Q: What does HSE06 give for AgCuAl₂S₄ in I4̄?
A: The computed band gap is 3.0 eV.

Q: What does r²SCAN+rVV10 give for GaSi₂Sb in I4̄2d?
A: The theoretical density is 4.26 g/cm^3, the decomposition energy ΔEd (compound minus competing phases) is 214 meV/atom and the cohesive energy is 3.75 eV atom⁻¹.

Q: What does r²SCAN give for AgCd7 in Fm-3m?
A: The magnetic moment per atom is 0.0 μ_B/atom.

Task: estimate the Boltzmann equation in r²SCAN result for zinc aluminate spinel.
Answer: coherence fraction κC/(κP + κC) at 300 K from r2SCAN BTE calculations 3.32 %, lattice thermal conductivity anisotropy ratio κ_max/κ_min at 300 K (BTE, r2SCAN) 1.00, minimum over directions of the lattice thermal conductivity κl at 300 K from r2SCAN Boltzmann transport 29.19 W/(m·K), mode-averaged phonon linewidth normalized by frequency at 300 K with the r2SCAN meta-GGA 0.8 % and orientationally averaged κ_lat at 300 K from r2SCAN 29.19 W/(m·K)
In experiments on it, the thermal conductivity is 27.3 W/(m K) (ceramic, 97.0% dense, xenon flash).

Task: estimate the HSE06 with spin-orbit coupling result for HgP2 in P63/mmc.
Answer: computed band gap 0.3 eV

Task: estimate the HSE06 result for beta-silver molybdate.
Answer: computed band gap 3.6 eV
In experiments on it, the optical gap is 3.38 eV (the highest of five samples, the lowest being 3.30 eV, at an unstated temperature, by diffuse reflectance, on a powder).

Task: estimate the r²SCAN result for an Au₂AsP₂(041) slab in C2/m.
Answer: workfunction 5.3 eV

Task: estimate the HSE06, on the structure from r²SCAN, of the electrons alone, at long wavelengths result for lithium boron nitride in P4₂/mnm.
Answer: n_HSE06 1.893 and HSE06 birefringence 0.063

Q: What does r²SCAN give for AcPtAl₃ in I4mm?
A: The magnetic moment per atom is 0.0 μ_B/atom.

Q: What does r²SCAN give for FeSi-type osmium monosilicide in P2₁3?
A: The lattice thermal conductivity along the a axis at 300 K from the Boltzmann transport equation with r2SCAN is 18.08 W/(m·K), the component of the lattice thermal conductivity tensor along b at 300 K (DFT-r2SCAN, BTE) is 18.08 W/(m·K), the κL,c(300 K) from DFT (r2SCAN) + phonon BTE is 18.08 W/(m·K), the Λ50 at 300 K (phonon BTE, r2SCAN) is 54.5 nm, the average lattice thermal conductivity κL at 300 K without isotope scattering (Boltzmann transport equation, r2SCAN) is 18.40 W/(m·K) and the four-phonon contribution to the total scattering rate of heat-carrying phonons at 300 K (BTE, r2SCAN) is 4.4 %.

Q: What does r²SCAN+rVV10 give for CuAu-I ordered In₀.₅Ga₀.₅As?
A: The cell volume per atom is 25 Å³ per atom.

Q: What does r²SCANh, of the electrons alone, at long wavelengths give for LiInSe2 in Pna21?
A: The birefringence magnitude is 0.043 and the n is 2.254.
In experiments on it, the refractive index is 2.5178 (single crystal, at 550 nm, middle principal value, as-grown crystal, n_Y).